Calculated properties

ordered TiPtGe0.5Si0.5 (R3m, No. 160) by DFT (PBE) (remark: doubtful: it includes the strain energy of another functional's geometry) -> energy of formation -0.91 eV per atom
ordered Sr0.5Ca0.5Si2 (P2/c, No. 13) by DFT (r2SCAN) -> mean distance from Sr to its 12 nearest neighbours 3.256 Å, mean distance from Ca to its 12 nearest neighbours 3.237 Å
Bi2SeS2 (Pnma, No. 62) by DFT (PBEsol) -> density 7.378 g/cm³, mean distance to the nearest neighbour 2.699 Å, lattice constant a 11.43 Å, lattice constant b 4.008 Å, lattice constant c 11.03 Å, mean distance from Se to its 3 nearest neighbours 2.852 Å [measured: a = 11.504, b = 4.025, c = 11.296 Å (polycrystal, on the paper's own axes)]
aluminum nitride (Fm-3m, No. 225) by DFT (PBE) -> volume 8.5 Å³ per atom [measured: AlN (P63mc): volume 10.43 Å³/atom (diffraction)]
tetragonal LaC2 (I4/mmm) by PET-MAD-S 1.6 (machine-learned potential) -> volume 17.2 Å³ per atom [measured: volume 16.95 Å³/atom (diffraction)]
marcasite FeTe2 (Pnnm), (010) surface, 15.4 Å film by DFT (PBEsol) -> density of states within about 0.2 eV of the Fermi level 0.620 states/eV per atom, spin polarisation near the Fermi level -44.32 %, largest spin moment on one atom 1.463 μB
ordered Al0.5Ga0.5As(0 1 0) (Cm, No. 8), d_slab = 11.9 Å by PET-OMAD-S (machine-learned potential) -> surface energy 0.65 J/m²
C14 Laves phase Co2Ta, iron incorporated on the cobalt sublattice (FeCo) (site 2 of 2), x_Fe = 4.17% by DFT (PBEsol) -> lattice constant a 4.700 Å, lattice constant c 7.647 Å, mean distance from the doped site to its 6 nearest neighbours 2.337 Å, change in volume per atom 0.115 %
Ge3C (P2/m, No. 10), neutral carbon interstitial (C_i), 32-site supercell, μ_Ge at the Ge-rich limit by DFT (r2SCAN) -> defect formation energy -1.03 eV
zinc silicon nitride (R3m, No. 160), oxygen incorporated on the nitrogen sublattice (ON) (next to 3 Si and 1 Zn), 1-in-14 replacement by DFT (PBEsol) (remark: doubtful) -> net spin moment of the cell 0.211 μB, largest spin moment on one atom 0.008 μB
BiSnSbTe4 (R3m, No. 160), 2D sheet, 1L nanosheet by rev-vdW-DF2 -> electron affinity 4.52 eV
IrMn3, (0001)-oriented film, thickness of about 8 Å, with substitution of the outermost Mn by Mg by PW91 -> work function 3.78 eV